First-principles data

Calculations on HgCaC4 in No. 191 with r2SCAN yield a heat of formation of -0.18 eV atom⁻¹.
With HSE06, we obtain for rock-salt ScAs in No. 225 a calculated bandgap energy of 0.00 eV. As measured, ScAs (Fm-3m) has a band gap of 0 eV (metallic, no gap).
With HSE06, we obtain for WTeO6 in No. 148 a magnetic moment of 0.00 μB/atom.
Calculations on half-Heusler RuTiSb with r2SCAN yield a calculated bandgap energy of 0.00 eV.
Calculations on B19 RhMo with anisotropic Eliashberg theory in PBEsol yield a Tc obtained by solving the anisotropic Eliashberg equations of 2.1 K. As measured, RhMo (phase not stated) has a superconducting temperature of 1.97 K.
With r2SCAN, we obtain for MoLiSe2 in No. 2 a mass density of 6.11 g cm⁻³ and a cohesive energy per atom of 3.97 eV atom⁻¹.
Calculations on VCu3Te2S2 in No. 35 with r²SCAN, of the electrons alone yield a refractive index of 2.950 and a double refraction of 0.300.
Calculations on OsLu2CF2 in No. 71 with r²SCAN+rVV10 yield a smallest eigenvalue of the plasma frequency tensor of 0.41 eV, an α_sol (flat surface) of 58 %, a quasi-static Q_LSPR (−ε1/ε2) at 633 nm of 0.00, an optical reflectivity at a wavelength of 633 nm of 32 % and a variation of reflectance R with polarisation at 633 nm of 25 points.
Calculations on Sn2BO3F in No. 150 with r²SCAN+rVV10 yield a magnetic moment of 0.00 μB/atom.
Calculations on Mn3Fe6Al3C2 in P4/mmm with r2SCAN yield a mean atomic volume of 11.6 Å³/atom.
Calculations on PbLu4C2Sb in No. 51 with r²SCAN+rVV10, from the Fermi surface yield a directionally averaged Drude plasma energy of 4.01 eV.
Calculations on GaSi3P4 in P4332 with r²SCAN+rVV10 yield a magnetic moment of 0.00 μB/atom.
Calculations on AgSbF6 in No. 148 with r2SCAN yield a magnetic moment of 0.00 μB/atom.
Calculations on CsSb2F7 in No. 42 with r2SCAN yield a magnetic moment of 0.00 μB/atom.
Calculations on SnCdNa2S4 in No. 7 with r2SCAN yield an ε_inf of 4.08, a min ω_opt(Γ) of 46 1/cm, a top of the phonon spectrum at Γ with the LO–TO correction applied of 377 1/cm and a mean polar phonon frequency of 176 1/cm.
Calculations on Ag2Sr3 in No. 148 with r²SCAN+rVV10 yield a magnetic moment of 0.00 μB/atom.